DFT results

Compound, Symmetry, Case, Theory, Remark, Result, experiment
Ba2SrHf3O9, P4/mmm, at 1.5 GPa, HSE06@PBE, -, calculated lowest direct bandgap 5.661 eV, -
Hf2TiO5, Cmc2_1, -, r2SCAN, -, magnetic moment per atom 0.25 μB/atom, -
CrV2MoN4, P-3m1, ordered P-3m1 structure with 18% unlike-atom pairs, r2SCAN, -, D(E) averaged from about 0.4 eV below to about 0.4 eV above E_F 0.367 states/eV per atom; total energy minus that of the P3m1 configuration in which 9% of pairs are unlike -53.01 meV per atom, -
BaPbHgO2Cl2, Cm, -, HLE17, -, calculated band gap 3.63 eV, -
In2Se, C2/m, at 4 GPa, HSE06, doubtful: it includes the strain energy of another functional's geometry, relative enthalpy ΔH vs. the Pnnm polymorph -65.73 meV per atom, -
KNbO3, P4mm, +3.6% [110]/[001] shear strain, vdW-DF2, "doubtful: the cells may differ in a second way, such as a distortion that only some of them made, so their differences needn't come from the stated change", electron band mass 0.60 m_e, -
RuPtAl2, P4/mmm, ordered P4/mmm structure with 67% unlike-atom pairs, HSE06, -, D(E) averaged from about 0.4 eV below to about 0.4 eV above E_F 0.114 states/eV per atom, -
Cu5Pd, P4/mmm, -, r2SCAN, -, D(E) averaged from about 0.2 eV below to about 0.2 eV above E_F 0.329 states/eV per atom, -
HfPd2O6, P-31m, -, vdW-DF, -, m_h* (harmonic average over directions) 1.593 m_e; Hill shear modulus 86.40 GPa; aggregate Young's modulus Y (VRH) 223.5 GPa; single-crystal elastic constant C11 304.3 GPa; single-crystal elastic constant C12 133.1 GPa, -
CuCoSnS4, Imma, -, r2SCAN+rVV10, -, V/N 17.6 Å^3/atom, -
Mn2GeAl, P4/mmm, -, PBEsol+DMFT, -, long-time d-shell moment in the paramagnet (maximum over sites) 1.255 μB; largest instantaneous d-shell moment m_inst 2.236 μB; mass enhancement factor 2.563, -
CuInSn6, R-3, -2.4% uniaxial deformation along [1-100], PBEsol, doubtful, D(E) averaged from about 0.2 eV below to about 0.2 eV above E_F 0.483 states/eV per atom; strain energy 1.359 meV per atom, -
In3BN2As2, Cm, -, PBEsol, -, V/N 17.5 Å^3/atom, -
α-MgCl2, R-3m, -, r2SCAN+rVV10, -, calculated lowest direct bandgap 6.278 eV, band gap 7.5 eV (estimated from Cl K X-ray emission and absorption spectra)
Sr2CaBr6, C2/m, -, HSE06+D3, -, calculated lowest direct bandgap 5.473 eV, -
ilmenite NiTiO3, R-3, at 8 GPa, r2SCAN, -, lattice constant a 4.982 Å; lattice parameter c 13.49 Å; density ρ 5.310 g/cc; average distance from each atom to its closest neighbor 1.890 Å; shortest O nearest-neighbour distance 1.863 Å; maximum first-shell bond length around oxygen 2.075 Å, "NiTiO3 (hexagonal, R-3) at ambient pressure: density 5 g/cm³ (298 K); NiTiO3 (R-3) at ambient pressure: a = 5.037, c = 13.803 Å (diffraction)"